DFT results

Cd7Sc (Cmcm) / DFT-r2SCAN / volume-normalised absorption cross-section of a small spherical particle in water over 400–700 nm 11 μm²/μm³ / volume-normalised absorption cross-section of a small spherical particle in water over 700–1350 nm 3.6 μm²/μm³
VLaSi3 (P6_3/mmc) / DFT-r2SCAN / bare plasma frequency ωpl 1.06 eV / vF,rms 2.53 ×10⁵ m/s / bulk resistivity × electron mean free path 115 ×10⁻¹⁶ Ω m² / minimum plasma frequency 0.90 eV / maximum Drude plasma frequency 1.13 eV / ρλ product along the best axis 104 ×10⁻¹⁶ Ω m²
Al3In2RhLa3 (P-62m) / DFT-r2SCAN / In 5s electron count per atom (filled states) 1.1 / mean energy of the filled indium 5s states measured from the Fermi level -5.47 eV / In 5p electron count per atom (filled states) 2.1 / mean energy of the filled indium 5p states measured from the Fermi level -1.69 eV / Al 3p electron count per atom (filled states) 2.1 / mean energy of the filled aluminum 3p states measured from the Fermi level -2.63 eV
chursinite (Hg3AsO4) / DFT-r2SCAN / volume per atom 17 Å³ per atom [measured: volume 16.99 Å³/atom (diffraction)]
AuAg2Ca3 (P4/mmm) / DFT-r2SCAN / bare plasma frequency ωpl 6.04 eV / vF,rms 6.74 ×10⁵ m/s / bulk resistivity × electron mean free path 10.3 ×10⁻¹⁶ Ω m² / minimum plasma frequency 5.95 eV / maximum Drude plasma frequency 6.21 eV / ρλ product along the best axis 10.3 ×10⁻¹⁶ Ω m²
C5H6N4O (P2_1) / r2SCAN+rVV10 / C44 13.5 GPa / C55 7.1 GPa / C66 6.8 GPa / C15 0.9 GPa / C25 1.6 GPa / C35 0.1 GPa
NiCoSc2 (Amm2) / DFT-r2SCAN / formation energy per atom -0.3 eV/atom
PuAgKBr6 (P-31c) / r2SCAN+rVV10 / calculated Eg 0.4 eV